formula; symmetry; case; method; remark; result; experimental value
Mg3Cd; Pm-3m, #221; (111) surface plane, 12.7 Å film; MACE-MPA-0 (machine-learned potential); -; γ_surf 0.53 J/m²; -
AuTl2; I4/mcm, #140; (101) surface plane, 6.7 Å film; r2SCAN; doubtful: it includes the strain energy of another functional's geometry; γ_surf 0.36 J/m²; -
AlCu; -; (11-20) film, about 8 Å thick; PBEsol; -; work function φ 4.18 eV; -
Ta2O5; Cmmm, #65; (010) surface plane, 6.5 Å film; PBEsol; -; valence band maximum below the vacuum level 5.65 eV; -
CaF2; -; (111) slab, about 13 Å thick; r2SCAN; -; calculated electronic band gap 7.48 eV; -
GeSb2Se2Te2; R3m; -; rev-vdW-DF2; -; calculated energy of the lowest unoccupied state relative to the highest occupied state 0.079 eV; -
InGaSSe; P-3m1, #164; -; HSEsol; -; calculated electronic band gap 1.38 eV; -
Na2Be2O3; P21/c; (001) surface, 4.9 Å film; PBEsol; -; calculated electronic band gap 2.98 eV; -
Ga3NPAs; Cm; (010) surface, 7.3 Å film; r2SCAN+D3(BJ); -; CBM depth below vacuum 3.70 eV; -
Pt3Pd2; R-3m; (10-11) surface, 9.5 Å film; PBEsol; doubtful: the average over energy may be far from the value at the Fermi level itself, and can even change the other way; mean density of states in a window of roughly ±0.2 eV centred on E_F 1.886 states/eV per atom; -
alpha-Ti; P63/mmc; -; PBEsol; -; mean atomic volume 16.6 Å³/atom; volume = 17.66 Å³/atom (diffraction)
SnCN2H5IBr2; Pm, #6; -; PBEsol+D3; doubtful: the cell and its end members may not have kept one structure; energy relative to the composition-weighted average of SnCN2H5I3 and SnCN2H5Br3 in their Amm2 forms 10.74 meV/atom; -
stishovite (SiO2); -; (100) surface plane, 12.6 Å film; LAK; -; CBM depth below vacuum 3.49 eV; SiO2 (phase not stated): electron affinity = 0.9 eV
KAlF4; P4/mbm, #127; neutral Al vacancy, 24-atom cell, from the pure elements; PBEsol; -; defect formation energy 16.39 eV; -
FeGa2Te4; P-42m, #111; -; LDA; not the ground state; "mean density of states in a window of roughly ±0.4 eV centred on E_F 0.487 states/eV per atom; spin polarization around the Fermi energy -61.54 %; highest spin moment of any atom 3.298 μ_B"; -
1T-TaS2; P-3m1, #164; -; PBE+D3(BJ); -; "lattice constant a 3.328 Å; c 5.774 Å; crystallographic density D_x 7.349 g/cc; mean distance to the closest neighbouring atom 2.467 Å; mean layer spacing 5.774 Å"; a = 3.365, c = 5.853 Å (1T, subcell, modified by charge density waves), density = 7.16 g/cm³ (1s, x-ray)
Al6C3N2; R-3m, #166; neutral C vacancy (4-fold site), 33-atom cell; LDA; doubtful; calculated widest gap in the density of states around E_F 1.058 eV; -
Al2NP; R-3m, #166; -; revPBE; -; mean density of states in a window of roughly ±0.4 eV centred on E_F 0.195 states/eV per atom; -
NaInW2O8; P2; neutral W vacancy (4-fold site), 24-atom cell; PBE; -; "calculated widest gap in the density of states around E_F 2.940 eV; calculated energy of the lowest unoccupied state relative to the highest occupied state 2.940 eV"; -
MgZn3S2Se2; Fmm2, #42; -; LAK; doubtful: it includes the strain energy of another functional's geometry; energy relative to the composition-weighted average of Zn2SSe and Mg2SSe in their P-4m2 forms 5.732 meV/atom; -
rocksalt LiCl; -; (001) surface plane, 12.9 Å film; HSE06; -; calculated electronic band gap 7.04 eV; bulk LiCl (Fm-3m): band gap = 9.4 eV
GeSi3; P3m1, #156; (11-20) surface plane, 9.6 Å film, hydrogen-capped; LDA; -; "film thickness t between the outermost non-hydrogen atom centers 7.728 Å; shortest distance between non-H atoms 2.332 Å"; -
MgZnSSe; R3m, #160; (11-20) surface plane, 10.0 Å film; PBEsol; -; valence band maximum below the vacuum level 5.88 eV; -
Nb2W2MoS10; -; Sb atom occupying a S lattice site (site 4 of 5) in a sheet, 1 in 20; r2SCAN; -; "lattice constant a 3.268 Å; b-axis lattice constant 14.19 Å; thickness excluding van der Waals radii 3.682 Å; mean dopant-site bond length (CN = 3) 2.849 Å; per-atom area change ΔA/A_0 -0.158 %"; -